Calculated properties

Formula & Space group & Case & measured & Method & Remark & Result \\
\hline
rock-salt SrSe & Fm-3m & - & - & HSE06 & - & shear modulus (isotropic average) 28.9 GPa; isotropic Young's modulus 71.0 GPa; ν$_{iso}$ 0.227; elastic stiffness c11 98.7 GPa; elastic stiffness c12 15.8 GPa; elastic stiffness c13 15.8 GPa \\
orthorhombic CsErZnTe$_3$ & Cmcm, No. 63 & geometry: r2SCAN-rVV10 & band gap = 2.12 eV (orthorhombic, approximate) & HISS & 4f levels left out & computed direct band gap 2.37 eV \\
Tm2ZnS4 & Pnma & on the r2SCAN structure & band gap = 3.6 eV (olivine type) & r2SCAN0 & 4f levels left out & computed direct band gap 4.32 eV \\
hP12-WB2 & P63/mmc & - & a = 2.985, c = 13.878 Å (W2B5 type, arc-melted, X-ray powder diffraction) & revPBE+D3 & - & cell length a 2.980 Å; lattice constant c 13.938 Å \\
cubic Laves phase LaRh$_2$ & - & - & - & revPBE+D3 & - & E$_f$ -0.7 eV/atom \\
Heusler Pd$_2$HfAl & - & - & - & SCAN & - & cell volume per atom 16 Å3/atom \\
orthorhombic LuCoC$_2$ & Amm2, No. 38 & - & - & vdW-DF3-opt2 & - & Co spin moment 0.00 μ_B \\
β-GaS & - & - & volume = 21.57 Å³/atom (diffraction) & r2SCAN & - & cell volume per atom 23 Å3/atom \\
V2AlC MAX phase & P63/mmc & - & - & LDA & without LO-TO splitting & highest optical phonon frequency at Γ 736 cm^-1 \\
CeRhAs & Pnma & - & - & PBE+D3 & - & shear modulus (isotropic average) 43.0 GPa; isotropic Young's modulus 115 GPa; ν$_{iso}$ 0.334; elastic stiffness c11 103 GPa; elastic stiffness c12 75.9 GPa; elastic stiffness c13 100 GPa \\
CrB-type NbB & - & - & volume = 11.39 Å³/atom (diffraction) & vdW-DF3-opt2 & - & cell volume per atom 11 Å3/atom \\
orthorhombic CsGdZnTe$_3$ & Cmcm, No. 63 & geometry: r2SCAN-rVV10 & band gap = 2.12 eV (orthorhombic, approximate) & r2SCANh & - & computed band gap E$_g$ 2.3 eV \\
cubic NiCr$_2$O$_4$ & - & - & NiCr2O4 (Fddd): ordered moment = 1.83 μB (for Ni, 2 K, neutron powder diffraction), ordered moment = 1.49 μB (for Cr, 2 K, neutron powder diffraction) & RPBE & - & Ni spin moment 1.32 μ_B; Cr spin moment 2.35 μ_B \\
Heusler Ni$_2$HfAl & - & - & - & revPBE+D3 & - & magnetic moment per atom 0.0 μB/atom \\
orthorhombic Ag$_5$SbS$_4$ & Cmc2$_1$, No. 36 & r2SCAN-optimized structure & band gap = 1.6 eV (stephanite) & CAM-B3LYP & - & computed direct band gap 4.22 eV \\
L10 FePt & P4/mmm & - & FePt (L1_0, P4/mmm): Debye temperature = 340 K (correlated Debye model) & optB86b-vdW & - & longitudinal acoustic velocity (v$_L$) 4.83 km s⁻¹; transverse sound velocity 2.62 km s⁻¹; Debye temperature (Θ$_D$) 362 K \\
cubic La$_3$Se$_4$ & I$\bar{4}$3d, No. 220 & - & - & LDA & - & magnetic moment per atom 0.0 μB/atom \\
cubic Yb$_2$Ti$_2$O$_7$ & Fd$\bar{3}$m, No. 227 & - & bulk modulus = 219 GPa (high-pressure X-ray diffraction) & BLYP & - & bulk modulus 164 GPa \\
rock-salt KCl & Fm-3m & - & refractive index = 1.4904 (at 589 nm) & revPBE & of the electrons alone, at long wavelengths & refractive index (RI) 1.47; birefringence 0.000 \\
demicheleite-(Cl) (BiSCl) & - & - & volume = 25.79 Å³/atom (diffraction) & RPBE & it relaxed far from the starting structure & cell volume per atom 38 Å3/atom \\
spinel CdCr$_2$Se$_4$ & - & - & volume = 22.07 Å³/atom (diffraction) & vdW-DF2 & - & cell volume per atom 25 Å3/atom \\
monoclinic Sb$_5$O$_7$I & P2$_1$/c, No. 14 & geometry: r2SCAN-rVV10 & optical gap = 3.3 eV (2MC, single crystal, 298 K, optical absorption edge) & HSE06 & - & computed direct band gap 3.56 eV \\
stibiocolumbite (NbSbO$_4$) & - & - & refractive index = 2.3977 (stibiocolumbite, at 589 nm, least principal value, natural mineral, may contain Ta) & RPBE & of the electrons alone, at long wavelengths & refractive index (RI) 2.35; birefringence 0.0453 \\
monoclinic WO$_3$ & P2$_1$/c, No. 14 & r2SCAN-optimized structure & smallest direct gap = 3.5 eV (direct optical gap, photoelectrochemical) & CAM-B3LYP & - & computed direct band gap 5.93 eV \\
orthorhombic Sr$_2$Co$_2$O$_5$ & Ima2, No. 46 & - & - & LAK & - & bulk modulus 103 GPa \\
sellaite (MgF$_2$) & - & - & band gap = 12.4 eV (reflectance) & HSE06 & - & computed direct band gap 9.39 eV \\
cubic LaIn$_3$ & Pm$\bar{3}$m, No. 221 & - & - & HSEsol & - & cell volume per atom 26 Å3/atom \\
δ-YH2 & Fm-3m & - & volume = 12.02 Å³/atom (diffraction) & r2SCAN & - & cell volume per atom 12 Å3/atom \\
orthorhombic BaV$_2$O$_6$·H$_2$O & P2$_1$2$_1$2$_1$, No. 19 & - & - & optB86b-vdW & - & elastic stiffness c33 34.5 GPa; elastic stiffness c44 16.3 GPa; elastic stiffness c66 26.6 GPa \\
hexagonal YSi$_2$ & P6/mmm, No. 191 & - & a = 3.85, c = 4.14 Å (AlB2 type) & r2SCAN & - & lattice constant c 4.000 Å \\
zinc-blende InP & - & geometry: r2SCAN-rVV10 & refractive index = 3.41 (at the band-gap energy) & r2SCAN+rVV10 with independent particles and G0W0's gap & at long wavelengths & refractive index (RI) 3.01; birefringence 0.000 \\
L12 LuPt$_3$ & Pm$\bar{3}$m, No. 221 & - & volume = 16.33 Å³/atom (diffraction) & r2SCAN & - & cell volume per atom 17 Å3/atom \\